DFT results

the SnCd4S5 (110) surface [I4/mmm] (10.9 Å film) was studied in DFT-HSE06, where its calculated electronic band gap equals 0.68 eV.
the PdPt2Ge4 (11-20) surface [R-3m] (9.9 Å film) was studied in MS-PBEl, where its calculated electronic band gap equals 0.00 eV.
the Ag6LaSr2 (10-10) surface [P6/mmm] (21.3 Å film) was studied in HISS, where its calculated electronic band gap equals 0.00 eV.
Within HISS, the wolframite-type magnesium molybdate (001) surface [P2/c] (9.8 Å film) is found to have a calculated electronic band gap of 5.36 eV. As measured, bulk MgMoO4 (C2/m) has a band gap of 4.97 eV (single crystal, optical absorption edge).
IrTaCa [P4/nmm] was studied in vdW-DF-C09, where its calculated electronic band gap equals 0.00 eV.
In3AuTi4 [P4/mmm] was studied in HISS, where its calculated electronic band gap equals 0.00 eV.
VTi2Ge2 [P4/mbm] was studied in DFT-HSE06, where its calculated electronic band gap equals 0.00 eV.
Within DFT-r2SCAN, Ni6Pt2CoFe3V4 [C2] is found to have a calculated electronic band gap of 0.00 eV.
The (100) surface of LaTiGe [P4/nmm] (8.2 Å film) was studied in DFT-HSE06, where its calculated electronic band gap equals 0.00 eV.
the InIr2Mg (110) surface [Fm-3m] (4.5 Å film) was studied in HISS, where its calculated electronic band gap equals 0.00 eV.
Within DFT-HSE06, Fr2Te3 [Cmc21] is found to have a calculated electronic band gap of 1.26 eV.
Within DFT-HSE06, Ru3Ta [P63/mmc] is found to have a calculated electronic band gap of 0.00 eV.